Computed values

Bi4Si3Se12 (space group I-43d) by r2SCAN -> heat of formation -0.30 eV per atom
KTa₃Si₆N₁₂ (space group P6̄2m) by r2SCAN+rVV10 -> mass density 5.69 g/cm3, energy above the lowest-energy combination of other phases 45 meV per atom, cohesive energy 6.39 eV per atom, Fermi-level density of states 0.17 per eV per atom
CdZnIn₄Se₄S₄ (space group F4̄3m) by r2SCAN+rVV10 -> mass density 5.40 g/cm3, cohesive energy 3.39 eV per atom
Zr₂Nb₃Si₄ (space group P2₁/c) by r2SCAN -> incompressibility 178 GPa
Ag₂MnWO₆ (space group P3̄1c) by HSE06+D3 -> cell volume per atom 12.3 Å3/atom
Cs₂Ag₂PtTe₃ (space group P2₁/m) by r2SCAN -> mass density 6.63 g/cm3, energy above the lowest-energy combination of other phases 100 meV per atom, cohesive energy 3.06 eV per atom, Fermi-level density of states 0.28 per eV per atom
AuIn₁₅Sn₁₆O₅₆ (space group R3̄m) by r2SCAN -> magnetic moment 0.00 μB/atom
Ca₂AgSi₂ (space group C2/m) by PBEsol -> modulus of rigidity (G) 42 GPa, Young modulus 103 GPa
Hf₈C₃N₄ (001) surface (space group C2/m) by r2SCAN (remark: on the Hf4CN3 side of (001), O next to Hf, H to C and Hf) -> r2SCAN activation energy for dissociation of adsorbed H₂O 0.15 eV, transition-state energy ETS for dissociative adsorption of H₂O (r²SCAN) -0.64 eV
pyrochlore Er₂Pt₂O₇ (110) surface by r2SCAN (remark: 4f levels left out) -> E_vac − E_VBM 4.46 eV
Ba₂Pb₂As₂O (space group R3̄m) by vdW-DF3-opt2 -> mass density 7.08 g/cm3, energy above the lowest-energy combination of other phases 49 meV per atom
Sr₄RuO₆ (space group R3̄c) by r2SCANh -> heat of formation -2.59 eV per atom
corundum-type Mg₄Ta₂O₉ by r2SCAN -> mass density 6.20 g/cm3, energy above the lowest-energy combination of other phases -24 meV per atom, cohesive energy 6.32 eV per atom
IrPt (space group R3̄m) by r2SCAN -> cell volume per atom 14.7 Å3/atom
ZnBe(CN₂)₂ (space group I4̄2d) by r2SCAN -> heat of formation -0.35 eV per atom
perovskite BaSnO₃ by HSE06 -> B (HSE06) 160 GPa, HSE06 shear modulus G 102 GPa, modulus of elasticity (HSE06) 253 GPa; vs experimental value: bulk modulus 145.87 GPa (cubic, ceramic, 298 K, about 95% dense, derived from measured E and G), shear modulus 99.9 GPa (cubic, ceramic, 298 K, about 95% dense), Young's modulus 244 GPa (cubic, ceramic, 298 K, about 95% dense)
Ba2TaNbC2N2 (space group Pmma) by r2SCAN -> modulus of rigidity (G) 41 GPa, Young modulus 111 GPa
ZrNbC₂ (space group Fd3̄m) by r2SCAN -> incompressibility 272 GPa
Al₂SbP (space group P4̄m2) by r2SCAN+rVV10 -> mass density 3.51 g/cm3, energy above the lowest-energy combination of other phases 75 meV per atom, cohesive energy 3.87 eV per atom
BaBi₂S₄ (space group Pnma) by HSE06 -> magnetic moment 0.00 μB/atom
TiCuSi (space group Pnma) by r2SCAN -> incompressibility 161 GPa
AgRhSe2 (space group R3m) by r2SCANh -> cell volume per atom 20.7 Å3/atom
rutile HfO₂ by HSE06 -> theoretical smallest valence-to-conduction band separation at the same k-point 5.63 eV; vs experimental value: HfO2 (monoclinic, P21/c): smallest direct gap 5.61 eV (powder, 300 K, diffuse reflectance)
Cs₈(SH)₄(SeH)₃F (space group Pm) by HSE06 -> theoretical smallest valence-to-conduction band separation at the same k-point 4.23 eV, theoretical E_gap with SO coupling 4.18 eV
K₂MoO₄ (111̄) surface (space group C2/m) by r2SCAN+rVV10 -> surface energy 0.37 J/m^2
Ca₂GdTaO₆ (001) surface (space group P2₁/c) by HSE06, as a correction to r2SCAN (remark: from the mean of two faces 1.0 eV apart; about 0.8 eV more on a face of like energy) -> E_vac − EC (HSE06) 0.70 eV, HSE06 ionization potential 6.14 eV
Li3Ga2C3 (space group P-3m1) by r2SCAN+rVV10 -> modulus of rigidity (G) 47 GPa, Young modulus 116 GPa
Hg₁₁MoTe₄S₈ (space group P1) by r2SCAN+rVV10 -> largest local moment 1.56 μB, magnetisation μ0M 0.00 T, absolute value of the spin polarization at EF 0.00 %, energy by which FM order is favored over the best competing order -8 meV per magnetic atom
majindeite (Mg₂Mo₃O₈), start: r²SCAN by G0W0 from r2SCAN -> minimum direct gap from r²SCAN-based G₀W₀ 3.20 eV, offset of the smallest direct gap above the band gap in G0W0 starting from r2SCAN 0.00 eV
Ba₂₅SnF₅₄ (space group P1) by r2SCAN -> incompressibility 53 GPa
Na₅Y₄Si₄O₁₇ (space group I4̄) by HSE06 -> theoretical smallest valence-to-conduction band separation at the same k-point 2.77 eV
K₃Na₂In₄I₉ (space group Immm) by r2SCAN+rVV10 -> incompressibility 16 GPa